First-principles data

According to HISS, the (100) surface of Ni2Cu13 [P-1] (8.1 Å film) has a near-Fermi-level density of states (DOS, window half-width ≈ 0.2 eV) of 0.245 states/eV per atom.
At the r2SCAN+D3(BJ)-ATM level, an AsIn<sub>2</sub>P(010) slab [Cm] (8.5 Å slab) (remark: doubtful: it includes the strain energy of another functional's geometry) shows a surface formation energy of 0.73 J m⁻².
At the HSE06 level, a F<sub>6</sub>KMnRb(110) slab [F-43m] (11.8 Å slab) shows an average nearest-neighbour interatomic distance of 2.037 Å, a z<sub>max</sub> − z<sub>min</sub> of the slab's atomic positions of 11.23 Å and a smallest interatomic separation of 1.787 Å.
According to PBEsol, an AgCu<sub>3</sub>In(001) slab [P-1] (6.1 Å slab) has a vacuum work function of 4.17 eV.
At the PET-OMat-S (machine-learned potential) level, neutral antisite Se on the Ti sublattice (Se<sub>Ti</sub>) (3-fold site) in B<sub>2</sub>SeTi<sub>5</sub> [I4/mcm] (32-atom supercell, referenced to the pure elements) shows a defect formation energy of 1.61 eV.
At the PBEsol level, S-site N (N<sub>S</sub>) (site 3 of 3) in S<sub>4</sub>Sc<sub>8</sub>Se<sub>3</sub> [C2/m] (1 of 8 replaced) shows a ΔE<sub>sub</sub> of 0.81 eV.
According to MS-PBEl, neutral antisite Si on the Ag sublattice (Si<sub>Ag</sub>) in Ag<sub>2</sub>Si<sub>2</sub>Y [I4/mmm] (25-atom host supercell) has a near-Fermi-level density of states (DOS, window half-width ≈ 0.4 eV) of 0.284 states/eV per atom.
At the MACE-MPA-0 (machine-learned potential) level, Al-site Sn (Sn<sub>Al</sub>) (site 2 of 7) in Al<sub>4</sub>W [Cm] (1 of 24 replaced) shows a ΔE<sub>sub</sub> of 1.06 eV.
At the optB86b-vdW level, Al-site Sn (Sn<sub>Al</sub>) in Al<sub>2</sub>Pd<sub>5</sub>U [I4/mmm] (Sn doping level: 25%) shows a near-Fermi-level density of states (DOS, window half-width ≈ 0.4 eV) of 0.924 states/eV per atom, a spin polarisation near the Fermi level of 71.88 %, a total magnetization of the cell of 4.366 μ_B and a maximum site-projected spin moment of 2.081 μ_B.
According to MACE-MPA-0 (machine-learned potential), a LaOSn(100) slab [P4/nmm] (4.0 Å slab) has a surface formation energy of 0.73 J m⁻².
At the r2SCAN+SOC level, Sr2Au4ZnSi3 [C222] shows a near-Fermi-level density of states (DOS, window half-width ≈ 0.4 eV) of 0.369 states/eV per atom.
At the SG4 level, a thin (10-10)-oriented layer of Al<sub>2</sub>B<sub>6</sub>Mg (film thickness ca. 14 Å, Miller–Bravais indices {11-20} in the hexagonal parent, Sn substitution at the outermost Al positions) shows a near-Fermi-level density of states (DOS, window half-width ≈ 0.2 eV) of 0.169 states/eV per atom.
At the r2SCAN level, a stannite-type Cu<sub>2</sub>GeHgS<sub>4</sub>(100) slab (10.9 Å slab) shows a surface formation energy of 0.70 J m⁻².
At the r2SCAN level, K-site Ba (Ba<sub>K</sub>) (site 1 of 2) in Cl<sub>6</sub>K<sub>2</sub>ScTl [R3] (1 of 8 replaced) shows a total magnetization of the cell of 1 μ_B and a maximum site-projected spin moment of 0.220 μ_B.
According to HSE06, the (11-20) surface of YHfCoAs2 [P63mc] (8.0 Å film) has a conduction band minimum below the vacuum level of 3.59 eV.
At the PET-OMAD-S (machine-learned potential) level, CrB-type strontium monogermanide shows a mean atomic volume of 27.9 Å^3/atom. In the lab, SrGe (Cmcm) shows a volume of 28.46 Å³/atom (diffraction).